compound, symmetry, system, measured, functional, remark, result
LuInF₆, "P2₁/m, No. 11", -, -, r2SCAN meta-GGA, -, shear modulus 51 GPa; Young's modulus 128 GPa
Mo₈Si₁₅S, "P4mm, No. 99", -, -, r2SCAN meta-GGA, -, magnetic moment 0.0 μB/atom
austenite (elemental iron), -, Hᵢ defect, -, r2SCAN meta-GGA, -, change of the cell's net moment with one H atom added -0.29 μB; net moment lost on adding one H atom 0.29 μB
gadolinium orthoaluminate, "Ia-3, No. 206", -, GdAlO3 (Pnma): optical gap 7.08 eV (host exciton energy), HSE06 hybrid DFT, -, calculated least direct gap 5.57 eV
normal spinel Mg2TiO4, Fd-3m, -, -, DFT (PBEsol), -, magnetic moment 0.0 μB/atom
ScTi₂N₂(001), "Immm, No. 71", -, -, r2SCAN meta-GGA, -, work function 2.5 eV
La₃Th₂Si₃C, "P6₃/mcm, No. 193", -, -, r2SCAN meta-GGA, -, calculated band gap 0.0 eV
Mn₃Nb₈O₁₆, "Pmna, No. 53", -, -, r2SCAN meta-GGA, -, largest atomic moment 4.21 μB; magnetisation 0.00 T; size of the spin polarisation at Fermi level 0.00 %; lead of parallel spins over the best other order -5.2 meV per magnetic atom
CaGa4O7, C2/c, (111) surface, -, r2SCAN meta-GGA, -, ionization potential 6.3 eV
ThZrN2, R-3m, -, -, r2SCAN meta-GGA, -, bulk modulus 214 GPa
NaDySe₂, "R-3m, No. 166", -, -, HSE06 hybrid DFT, 4f levels left out, calculated least direct gap 3.65 eV; calculated band gap with spin-orbit coupling 2.45 eV
InTe, P63/mmc, -, "InTe (P63/mmc): band gap 2.1 eV (film, 1 layer, scanning tunnelling spectroscopy)", HSE06 hybrid DFT, -, calculated least direct gap 1.08 eV; calculated band gap with spin-orbit coupling 0.89 eV